Crystal & Symmetry & System & Theory & Result & measured \\
\hline
cubic Mg6TiO8 & Fm-3m, cubic & -1% [001] uniaxial strain & DFT (PBEsol) & computed smallest direct gap 3.709 eV & - \\
beta-tetrathiafulvalene (C6H4S4) & - & 1.5 GPa & SevenNet-l3i5+D3(BJ) (machine-learned potential) & volume per atom 12.6 Å^3/atom & C6H4S4 (P-1) at ambient pressure: volume 14.46 Å³/atom (100 K, diffraction) \\
B2 VRu & Pm-3m, cubic & +2.4% [111] uniaxial strain & AM05 & N(E) within ~0.2 eV of E_F 1.634 states/eV per atom; mean Fermi speed 3.030 10⁵ m/s; E_strained − E_unstrained 6.584 meV/atom; uniaxial stress σ (positive in tension) 6.685 GPa & - \\
A-type yttrium oxide & P-3m1, trigonal & -3% axial strain along [11-20] at fixed cross-section & r2SCAN meta-GGA & electron effective mass m* 0.80 m0 & - \\